Task: estimate the r²SCAN result for Ce6VO12 in R-3.
Answer: largest atomic moment 1.54 μB, magnetisation 0.21 T and lead of parallel spins over the best other order 78 meV per magnetic atom

Task: estimate the r2SCAN+U result for Mg8V5O16 in C2/m (remark: the magnetic order is undecided).
Answer: largest atomic moment 1.50 μB, magnetisation 0.00 T and lead of parallel spins over the best other order -37 meV per magnetic atom

Task: estimate the r²SCAN result for CuTi2O5 in C2/c.
Answer: largest atomic moment 0.65 μB, magnetisation 0.00 T and lead of parallel spins over the best other order -21 meV per magnetic atom

Task: estimate the r²SCAN result for Li2MnSiS4 in I-4.
Answer: largest atomic moment 4.19 μB, magnetisation 0.00 T and lead of parallel spins over the best other order -6 meV per magnetic atom

Task: estimate the r²SCAN result for Ba3ZnO in Pm-3m.
Answer: largest atomic moment 0.37 μB, magnetisation 0.00 T, size of the spin polarisation at Fermi level 0.00 % and lead of parallel spins over the best other order -35 meV per magnetic atom

Q: What does r2SCAN+U give for KCrO2 in P6_3/mmc?
A: The largest atomic moment is 2.47 μB, the magnetisation is 0.00 T and the lead of parallel spins over the best other order is -3 meV per magnetic atom.

Q: What does r²SCAN give for Sc4GeTe4 in I4/m (remark: the magnetic order is undecided)?
A: The largest atomic moment is 0.08 μB, the magnetisation is 0.01 T and the size of the spin polarisation at Fermi level is 46 %.

Q: What does r²SCAN give for DyFe2SiC in Cmcm (remark: 4f moments left out)?
A: The largest atomic moment is 1.83 μB, the magnetisation is 0.00 T, the size of the spin polarisation at Fermi level is 0.00 % and the lead of parallel spins over the best other order is -115 meV per magnetic atom.

Task: estimate the r2SCAN+U result for Ba2MnO3 in C2/c.
Answer: largest atomic moment 3.85 μB, magnetisation 0.00 T and lead of parallel spins over the best other order -91 meV per magnetic atom

Q: What does r2SCANh give for CsTiVF6 in Imma?
A: The largest atomic moment is 2.24 μB, the magnetisation is 0.32 T and the lead of parallel spins over the best other order is 3 meV per magnetic atom.

Q: What does r²SCAN give for Sr3CdIrO6 in R-3c (remark: the magnetic order is undecided)?
A: The largest atomic moment is 0.46 μB, the magnetisation is 0.07 T and the lead of parallel spins over the best other order is 5 meV per magnetic atom.

Q: What does r²SCAN give for ScMn2Al5 in I4/mmm?
A: The largest atomic moment is 3.09 μB, the magnetisation is 0.00 T, the size of the spin polarisation at Fermi level is 0.00 % and the lead of parallel spins over the best other order is -12 meV per magnetic atom.

Q: What does r²SCAN give for La2NiOsO6 in R-3?
A: The largest atomic moment is 1.59 μB, the magnetisation is 0.00 T and the lead of parallel spins over the best other order is -41 meV per magnetic atom.

Q: What does r2SCAN+U give for LiMnP2O7 in P2_1?
A: The largest atomic moment is 3.36 μB, the magnetisation is 0.36 T and the lead of parallel spins over the best other order is 2 meV per magnetic atom.

Q: What does r²SCAN give for BiMoO4 in Pnna (remark: the magnetic order is undecided)?
A: The largest atomic moment is 0.48 μB, the magnetisation is 0.13 T and the lead of parallel spins over the best other order is 3 meV per magnetic atom.

Task: estimate the r²SCAN result for Cs4IrO4 in C2/m.
Answer: largest atomic moment 1.17 μB, magnetisation 0.00 T and lead of parallel spins over the best other order -5 meV per magnetic atom

Q: What does r²SCAN give for UTcC2 in Pnma?
A: The largest atomic moment is 0.92 μB, the magnetisation is 0.26 T, the size of the spin polarisation at Fermi level is 62 % and the lead of parallel spins over the best other order is 10 meV per magnetic atom.

Task: estimate the r2SCAN+U result for Fe38O39 in P-1.
Answer: largest atomic moment 3.91 μB, magnetisation 0.00 T and lead of parallel spins over the best other order -35 meV per magnetic atom

Task: estimate the r²SCAN result for t-LiMnO2.
Answer: largest atomic moment 3.20 μB, magnetisation 0.00 T and lead of parallel spins over the best other order -84 meV per magnetic atom
In experiments on LiMnO2 (Pmmn), the ordered moment is 3.69 μB (for Mn, at 11 K, by neutron diffraction, on a powder).

Q: What does r²SCAN give for BaCrN2 in Cmce?
A: The largest atomic moment is 1.03 μB, the magnetisation is 0.00 T, the size of the spin polarisation at Fermi level is 0.00 % and the lead of parallel spins over the best other order is -81 meV per magnetic atom.

Task: estimate the r2SCAN+rVV10 result for rhombohedral FeF3 in R-3c.
Answer: largest atomic moment 3.98 μB, magnetisation 0.00 T and lead of parallel spins over the best other order -180 meV per magnetic atom
As measured, FeF3 (R-3c) has an ordered moment of 4.45 μB (rhombohedral, for Fe, neutron diffraction) and a saturation magnetisation of 0.004 T (300 K, weak net moment of antiferromagnet).

Q: What does r²SCAN give for Ce3Al in Pm-3m?
A: The largest atomic moment is 1.09 μB, the magnetisation is 0.42 T, the size of the spin polarisation at Fermi level is 55 % and the lead of parallel spins over the best other order is 33 meV per magnetic atom.

Task: estimate the r²SCAN result for CrNiAs2 in P-3m1.
Answer: largest atomic moment 2.99 μB, magnetisation 0.00 T, size of the spin polarisation at Fermi level 0.00 % and lead of parallel spins over the best other order -10 meV per magnetic atom

Task: estimate the r2SCAN+rVV10 result for Th4Bi3 in I-43d.
Answer: largest atomic moment 0.44 μB, magnetisation 0.00 T, size of the spin polarisation at Fermi level 0.00 % and lead of parallel spins over the best other order -13 meV per magnetic atom